Q: What does MACE-MPA-0 (machine-learned potential) give for hexagonal lanthanum carbide (LaC8) (P6/mmm, hexagonal)?
A: The formation energy is -0.18 eV per atom.

Q: What does DFT-PBEsol give for monoclinic MgCd2SeSTe (Cm, monoclinic)?
A: The highest zone-centre vibration of the computed cell is 330.3 cm⁻¹ and the energy of mixing from MgCd2S2Te and MgCd2Se2Te in the Imm2 structure is 1.161 meV/atom.

Q: What does DFT-HSE06 give for orthorhombic barium silver gold sulfide (BaAgAuS2) (Cmme, orthorhombic)?
A: The volume is 23.5 Å³ per atom.

Task: estimate the DFT-PBEsol result for monoclinic La2AgAuIn2Ga4 (C2, monoclinic).
Answer: volume 21.6 Å³ per atom

Task: estimate the DFT-PBEsol result for Ba2SbNbO6 (C2/m) (remark: doubtful).
Answer: hole mass (harmonic mean over directions) 0.316 m_e

Q: What does DFT (LDA) give for tetragonal zinc beryllium selenide (ZnBeSe2) (I-42d, tetragonal)?
A: The calculated band gap is 2.51 eV.

Task: estimate the DFT-PBEsol result for rhombohedral intermetallic PtNi (R-3m, rhombohedral) (+1% equibiaxial strain in (11-20), other strain components zero).
Answer: density of states within about 0.2 eV of the Fermi level 1.503 states/eV per atom, mean Fermi velocity 3.285 10⁵ m/s, spin polarisation near the Fermi level -65.62 %, largest spin moment on one atom 0.780 μB, energy relative to the unstrained cell 4.615 meV/atom and mean in-plane stress, positive in tension 5.446 GPa
When unstrained Ni0.5Pt0.5 (alloy, Fm-3m) is measured, the ordered moment is 0.28 μB (for Ni, magnetic diffuse neutron scattering).

Task: estimate the vdW-DF3-opt1 result for orthorhombic potassium cyanide (Pmmn, orthorhombic).
Answer: volume 21.3 Å³ per atom

Q: What does r²SCAN+D3(BJ) give for BaBi2O4 (C2/m) (+2.4% biaxial strain in the (100) plane)?
A: The volume is 19.8 Å³ per atom.

Task: estimate the HSE03 result for tetragonal NbSiAs (P4/nmm, tetragonal) (under biaxial strain of -1% in the (110) plane).
Answer: density of states within about 0.2 eV of the Fermi level 0.196 states/eV per atom, energy relative to the unstrained cell 4.268 meV/atom and mean in-plane stress, positive in tension -4.452 GPa

Task: estimate the DFT-r2SCAN result for orthorhombic intermetallic PdPt5Ag2 (Immm, orthorhombic).
Answer: formation energy -0.03 eV per atom

Task: estimate the MACE-MPA-0 (machine-learned potential) result for hexagonal scandium titanium tin nitride (ScTiSnN) (P6_3mc, hexagonal).
Answer: lowest optical phonon at the zone centre (negative if imaginary) 61.87 cm⁻¹

Q: What does RPA@r²SCAN give for cubic intermetallic PdNiIn2 (Fm-3m, cubic)?
A: The formation energy is -0.36 eV per atom.

Q: What does LAK give for Ru3Si (Fm-3m)?
A: The density of states within about 0.2 eV of the Fermi level is 0.607 states/eV per atom, the mean Fermi velocity is 2.803 10⁵ m/s, the spin polarisation near the Fermi level is 72.11 % and the largest spin moment on one atom is 2.109 μB.

Q: What does DFT-r2SCAN give for hexagonal magnesium platinum phosphide (MgPtP) (P-6m2, hexagonal)?
A: The resistivity times mean free path, ρλ (in the basal plane) is 9.860 10⁻¹⁶ Ω m² and the resistivity times mean free path, ρλ (along c) is 15.80 10⁻¹⁶ Ω m².

Task: estimate the rVV10 result for monoclinic magnesium metastannate (P2_1/m, monoclinic) (under biaxial strain of -1.5% in the (001) plane) (remark: without LO-TO splitting).
Answer: highest zone-center phonon 722 cm⁻¹

Q: What does DFT-r2SCAN give for WPdPt (Cmcm) (+3.6% biaxial strain in the (100) plane)?
A: The longest distance from W to its first shell of neighbours is 2.848 Å and the strain normal to the (100) plane is -1.879 %.

Q: What does DFT-r2SCAN give for monoclinic potassium silver zirconium selenide (K2Ag2ZrSe4) (C2/m, monoclinic)?
A: The calculated band gap is 0.34 eV.

Q: What does DFT-PBEsol give for rocksalt calcium monotelluride (Fm-3m, cubic) (at 1.5 GPa) (remark: without LO-TO splitting)?
A: The highest zone-center phonon is 174 cm⁻¹.

Q: What does AM05 give for half-Heusler LiAlSn (F-43m, cubic)?
A: The bulk modulus is 46 GPa.

Q: What does vdW-DF-C09 give for half-Heusler TiIrAs (under biaxial strain of -0.5% in the (001) plane)?
A: The energy relative to the unstrained cell is 0.514 meV/atom and the mean in-plane stress, positive in tension is -0.984 GPa.

Task: estimate the DFT-HSE06 result for monoclinic Au2InAlS2Se2 (C2, monoclinic) (-3% equibiaxial strain in (010), other strain components zero).
Answer: calculated smallest direct gap 2.841 eV

Q: What does DFT-PBEsol give for tetragonal ordered ZnS0.8Se0.2 (I-4, tetragonal) (remark: without LO-TO splitting)?
A: The highest zone-center phonon is 334 cm⁻¹.

Task: estimate the rev-vdW-DF2 result for h-BN (P63/mmc) (started as P63/mmc).
Answer: calculated band gap 4.13 eV
In the lab, BN (P63/mmc) shows a band gap of 5.9 eV (hexagonal).